Computed values

With r2SCAN+rVV10, we obtain for MgIn2Te4 [I-4] a hole mass in the heaviest direction of 0.78 mₑ, a holes' distance to the next band at their edge of 0.00 eV, an electrons' least distance to the next band, among the states near their edge of 0.36 eV, a holes' least distance to the next band, among the states near their edge of 0.00 eV, a distance from the electrons' edge to the other spin's of 0.00 eV and a distance from the holes' edge to the other spin's of 0.00 eV.
Calculations on RbCuSc2Se4 [Cmcm] with r2SCAN+rVV10 yield an electron effective mass of 0.94 m_e.
Calculations on Rh2IrZnAl2 [P-3m1] with r2SCAN yield a volume of 13 Å³/atom.
With optB86b-vdW, we obtain for alpha-GeSe [Pnma] a volume of 23 Å³/atom. Measurements on GeSe (Pnma) find a volume of 22.57 Å³/atom (diffraction).
Calculations on MgZnAl [P-62m] with r2SCAN yield a magnetic moment of 0.0 μB/atom.
With phonons alone in r2SCAN, at 300 K, we obtain for Pd5Tl2Se2 [P4/mmm] a mean free path of electrons at 300 K in r2SCAN of 4.4 nm.
With r2SCAN+rVV10, we obtain for NaPa3O8 [Pm] a volume of 12 Å³/atom.
With r2SCAN, we obtain for Sc2PtAu [P4/mmm] a ratio of the second-greatest to the greatest of the three principal plasma energies of 0.99.
With r2SCAN+rVV10, we obtain for KNa2H3 [C2/m] a magnetic moment of 0.0 μB/atom.
With r2SCAN, we obtain for GaS [C2/m] an electronic permittivity of 6.03. When GaS (hexagonal, P63/mmc) is measured, the electronic permittivity is 6.7 (in the basal plane).
With r2SCAN, we obtain for SrPdSn3 [I4mm] a magnetic moment of 0.0 μB/atom.
Calculations on LiIO4 [I-4] (no spin) with r2SCAN yield a calculated least direct gap of 3.68 eV.
With r2SCAN+rVV10, we obtain for interstitial O in Sc2HfSe4 [Cmmm] a binding energy of one added O atom of 3.33 eV, a volume that one added O atom takes up of 11.2 Å³ and a change of the cell's net moment with one O atom added of 0.00 μB.
With r2SCAN+rVV10, we obtain for Cs2ZrSnTe4 [P2/c] a static dielectric constant of 23.
Calculations on Na3TlGeO4 [P212121] with LDA yield a calculated least direct gap of 2.84 eV.
With r2SCAN, we obtain for Sr2RhH2 [I4/mmm] a resistivity at 300 K of 41 μΩ cm.
With r2SCAN, we obtain for Rb2ZrS2Cl2 [I4/mmm] a formation energy of -2.0 eV/atom.
With r2SCAN, we obtain for Pt2Ga3 [P-3m1] a volume of 16 Å³/atom. Experimentally, it has a volume of 15.95 Å³/atom (diffraction).
Calculations on RbNaH2 [R-3m] with r2SCAN+rVV10 yield a formation energy of -0.2 eV/atom.
Calculations on NaMoO2(PO4) [P21/c] with r2SCAN yield a volume of 13 Å³/atom. Experimentally, it has a volume of 12.76 Å³/atom (diffraction).
Calculations on ZrTi2O6 [P42/mnm] with r2SCAN yield a formation energy of -3.4 eV/atom.
Calculations on NaAlI4 [I-4] with r2SCAN+rVV10 yield a density of 3.55 g/cm³ and a cohesive energy of 2.76 eV/atom.
With GW (G₀W₀@r2SCAN), we obtain for Li2MgHfO4 [Imm2] a calculated band gap of 6.3 eV.
With the learned potential PET-MAD, at its own relaxed structure and not DFT's, we obtain for BiCdO3 [R3] a volume, as a learned potential alone relaxes it of 14.46 Å³ per atom, a formation energy, as a learned potential alone relaxes it of -1.179 eV per atom and an energy above rivals, as a learned potential alone relaxes it of -11 meV per atom.
With r2SCAN, for the best-conducting or the mean polarisation, we obtain for LiZrPt2 [Fm-3m] (remark: above a zero of ε1 at 2.43 eV that is too damped to count) an energy of the lowest plasmon for the best-conducting or the mean polarisation of 12.70 eV.
With r2SCAN, we obtain for Zn2NCl [I-42d] a volume of 16 Å³/atom.
Calculations on KCo2Sb2 [I4/mmm] with r2SCAN+rVV10 yield a magnetic moment of 0.0 μB/atom.
Calculations on Na3AgO2 [Ibam] with r2SCAN yield a density of 4.00 g/cm³, an energy above competing phases of -32 meV/atom and a cohesive energy of 3.13 eV/atom.
Calculations on PbHg2I3Cl3 [R3] with HSE06 yield a calculated band gap of 1.5 eV.
Calculations on CaPdH2 [P4/mmm] with r2SCAN yield a logarithmic mean energy of the phonons that couple in r2SCAN of 40.7 meV, a London penetration depth without defects in r2SCAN of 39 nm, a coherence length without defects in r2SCAN of 1427 nm, a spread of the superconducting gap over the Fermi surface in r2SCAN of 123 % and a product of λ and the phonons' mean square energy in r2SCAN of 2180 meV².
Calculations on LiZn3SbSe2 [Imm2] with HSE06 yield a formation energy of -0.6 eV/atom.
Calculations on Mo2Se3S [P3m1] with r2SCAN+rVV10 yield a volume of 20 Å³/atom.